Simulation summary

Cs2Ag2CrTe4 in C2/m was studied in GGA-PBEsol, where its calculated energy gap equals 0.0 eV.

GaCu₃Ti₂ in P2/m was studied in HSE, where its calculated energy gap equals 0.0 eV.

A (100) slab of Cu₂V in I4/mmm (8.8 Å thick film) was studied in r²SCAN, where its calculated energy gap equals 0.0 eV.

In experiments on bulk NiBi3 (Pnma), the band gap is 0 eV (a metal, no gap). Within r²SCAN, the (010) surface of NiBi3 in Pnma (10.2 Å film) is found to have a calculated energy gap of 0.0 eV.

Within HSE12s, Pd₈Zr in Immm is found to have a calculated energy gap of 0.0 eV.

A (100) slab of RhCs₂F₄Cl₂ in I4/mmm (3.5 Å thick film) was studied in WC (remark: doubtful: the gap is so narrow that the bands may be crossed or inverted), where its calculated energy gap equals 0.1 eV.

SnAg₂BaS₂Se₂ in C2 was studied in mBEEF, where its calculated energy gap equals 0.7 eV.

Ru₆TiScB in F4̄3m was studied in HSE12s, where its calculated energy gap equals 0.0 eV.

Within HSE, Pt2Cu in Cmcm is found to have a calculated energy gap of 0.0 eV.

Within HSE, a (100) slab of Sn₆Cu₄AuCo in C2/m (6.2 Å thick film) is found to have a calculated energy gap of 0.0 eV.

Within HSE, V5Ir4Pt in P4/mmm is found to have a calculated energy gap of 0.0 eV.

Within DFT-LDA, Sn₂Hg₂Sr₃ in Immm is found to have a calculated energy gap of 0.0 eV.

Within HSE, the (010) surface of Ba2CN2I2 in C2/m (9.5 Å film) is found to have a calculated energy gap of 4.1 eV.

A (110) slab of distrontium silicate in P2₁/m (7.7 Å thick film) was studied in HSE, where its calculated energy gap equals 3.8 eV.

Within r2SCAN+SOC, a (100) slab of GaRuV in I4mm (10.5 Å thick film) is found to have a calculated energy gap of 0.0 eV.

Within GGA-PBEsol, a (010) slab of Zn₂HgS₃ in Fdd2 (17.6 Å thick film) is found to have a calculated energy gap of 1.3 eV.

Within SOGGA, a (100) slab of TiWO₄ in P2₁2₁2 (4.6 Å thick film) is found to have a calculated energy gap of 0.3 eV.

Ti4Pd2SiGe3 in Amm2 was studied in r²SCAN, where its calculated energy gap equals 0.0 eV.

A (010) slab of Sc₆GeTe₅ in C2/m (12.2 Å thick film) was studied in GGA-PBEsol, where its calculated energy gap equals 0.0 eV.

Within HSE, a (010) slab of CoFe₂Mn₃ in Cmm2 (3.9 Å thick film) is found to have a calculated energy gap of 0.0 eV.

Within HSE03, a (110) slab of Al₃Ni₂Pd in P4/mmm (10.3 Å thick film) is found to have a calculated energy gap of 0.0 eV.

In the lab, BaNb2O6 (C2221) shows a band gap of 3.84 eV (powder, diffuse reflectance). Within HSE12s, barium metaniobate in Pbam is found to have a calculated energy gap of 4.3 eV.

SrCoNi2 in R-3m was studied in PBEsol+SOC, where its calculated energy gap equals 0.0 eV.

NbTa in R3̄m was studied in HSE, where its calculated energy gap equals 0.0 eV.

A (112̄0) slab of Al₃Pd₄Hf in R3̄m (8.8 Å thick film) was studied in r²SCAN, where its calculated energy gap equals 0.0 eV.

A (112̄0) slab of BiCa₂S in R3̄m (6.0 Å thick film) was studied in DFT-LDA, where its calculated energy gap equals 0.0 eV.

Within HSE12s, a (010) slab of rubidium bisulfide in P2₁/m (20.2 Å thick film) is found to have a calculated energy gap of 4.0 eV.

Within HSE, the (010) surface of Hf2Co4Ga3 in C2/m (8.6 Å film) is found to have a calculated energy gap of 0.0 eV.

A (010) slab of Sn₃InIr₂Ca₂ in Cm (8.7 Å thick film) was studied in HSE12s, where its calculated energy gap equals 0.0 eV.

Within HSE12, a (10-10) film of SrPt2CuSi2 (about 11 Å thick (on the ordered crystal's own axes), with Pd for the outermost Pt) is found to have a calculated energy gap of 0.0 eV.

Within r²SCAN, HfZr3Ir4Sn4 in Pm is found to have a calculated energy gap of 0.0 eV.

Within HSE, Al₂Ag₂La in P4/nmm is found to have a calculated energy gap of 0.0 eV.